Calculated properties

compound & space group & system & theory & result & measured \\
\hline
scheelite-type ScVO4 & - & - & GW (G0W0@r2SCAN) & theoretical bandgap 4.11 eV & ScVO4 (I41/amd): optical gap = 3.49 eV (77 K, lowest band of the luminescence excitation spectrum) \\
neodymium magnesium germanide Nd2MgGe2 & No. 127 & - & r2SCAN & enthalpy of formation -0.86 eV atom⁻¹ & - \\
intermetallic IrPtCu2Be4 & No. 139 & (100)-oriented surface & r2SCAN & electron work function 4.39 eV & - \\
NASICON-type NaTi2(PO4)3 & - & - & HSE06 & theoretical smallest direct band-gap energy E_g,dir 4.38 eV; mass density 2.94 g/cm³; decomposition energy (negative if stable) -41 meV atom⁻¹ & - \\
intermetallic Ti3CuAu2 & No. 51 & - & PBEsol & mass density 10.81 g/cm³; decomposition energy (negative if stable) 55 meV atom⁻¹; total DOS at the Fermi energy 0.82 per eV per atom & - \\
Pd16Se7 & I-43m & (110) surface & RPBE & DFT-RPBE adsorption energy E_ads of C 2.70 eV & - \\
vanadium sulfide V3S4 & No. 12 & (001)-oriented surface & r2SCAN & r²SCAN adsorption energy of N -1.13 eV & - \\
tin germanide SnGe7 & No. 215 & - & r2SCAN & modulus of rigidity 48 GPa; E-modulus 115 GPa & - \\